Simulation summary

DFT-LDA predicts that HfTaVTe6 (#156) (remark: doubtful: it includes the strain energy of another functional's geometry) has an E_form of -0.5 eV per atom.
GGA-PBEsol gives Sc2GaAlN4 (#156) (-3% biaxial strain parallel to (0001), zero out-of-plane strain) a ⟨dNN⟩ of 1.938 Å, a minimum distance from Ga to its nearest neighbors of 1.940 Å and a first-shell Ga bond distance (max.) of 1.947 Å.
HSE06@PBE predicts that MgZnCl4 (#115) (uniaxially strained by +2% along [110]) has a calculated band gap of 5.6 eV.
GGA-PBEsol predicts that WNbCrN3 (#155) has a ρ_calc of 10.60 g/cc, a ⟨dNN⟩ of 2.124 Å, a lattice parameter a of 4.921 Å, a lattice parameter c of 16.61 Å and a ⟨dNN⟩ (Nb site, 6-fold coordination) of 2.169 Å.
MACE-MPA-0 (machine-learned potential) predicts that InAlP2 (#187) has a cell volume per atom of 22 Å³/atom.
MACE-MPA-0 (machine-learned potential) predicts that CaSrSn2O6 (#25) has a compression modulus of 130 GPa.
GLLB-SC predicts that MoSeTe (P-3m1) (+2.4% biaxial strain in the (0001) plane) has a harmonic mean of the directional hole effective masses of 0.895 m₀.
bond-order (force field) predicts that cadmium telluride (CdTe) (+1.2% equibiaxial strain in (001)) has a cell volume per atom of 34 Å³/atom. Measurements on unstrained CdTe (F-43m) find a volume of 34.01 Å³/atom (diffraction).
GGA-PBE gives NbTaSi2 (#25) (under an applied pressure of 2.5 GPa) an electronic density of states near the Fermi level (within about 0.4 eV) of 0.477 states/eV per atom.
PBE+D3(BJ) predicts that W2S3Se (#156) (under an applied pressure of 4.5 GPa) has a lattice parameter a of 3.146 Å, a lattice parameter c of 11.81 Å, a ρ_calc of 8.900 g/cc, a ⟨dNN⟩ of 2.416 Å, a minimum distance from W to its nearest neighbors of 2.392 Å and a first-shell W bond distance (max.) of 2.514 Å.
r2SCAN meta-GGA gives ScCu2InO4 (#164) (-1.5% equibiaxial strain in (0001)) an elastic strain energy of 4.577 meV/atom and an average in-plane stress (σxx + σyy)/2 (tensile > 0) of -3.482 GPa.
mBJ gives Al2B2N3As (#25) (under an applied pressure of 8 GPa) a calculated minimum vertical band gap of 0.958 eV.